PBEsol+DMFT gives MgScCo2Ni2 in Imm2 a calculated band gap E_g of 0.00 eV. hybrid DFT (HSE06) gives Mo2TiSb in No. 131 a calculated band gap E_g of 0.00 eV. GW (G0W0@HSE06) gives LaNbO4 in P4/nbm a calculated band gap E_g of 5.85 eV. Measurements on LaNbO4 (monoclinic fergusonite, C2/c) find a band gap of 4.35 eV (powder, UV-vis diffuse reflectance). hybrid DFT (HSE06) predicts that GaVTa in No. 74 (-0.5% biaxial strain in the (100) plane) has a calculated band gap E_g of 0.00 eV. DFT (LDA) predicts that MgScTiCSn in No. 47 (+0.75% uniaxial strain along [010]) has a calculated band gap E_g of 0.00 eV. PBEsol+U gives ZnMg2S3 in No. 193 (on the lattice of Mg2ZnSe3) a calculated band gap E_g of 2.14 eV. r2SCAN+D3(BJ) gives gold monosulfide (AuS) in No. 12 a calculated band gap E_g of 0.59 eV. DFT-PBEsol gives InLuKCsCl6 in No. 146 a calculated band gap E_g of 3.37 eV. ωB97X predicts that ordered Cs0.5K0.5MgSb0.75As0.25 in No. 107 has a calculated band gap E_g of 5.13 eV. r2SCAN+D3(BJ)-ATM predicts that YGe3 in No. 63 (+2% uniaxial strain along [010]) has a calculated band gap E_g of 0.00 eV. hybrid DFT (HSE06) predicts that Zn4AsPN6 in No. 8 has a calculated band gap E_g of 3.51 eV. DFT-PBEsol gives In3Zn3PtPd2Zr3 in No. 44 a calculated band gap E_g of 0.00 eV.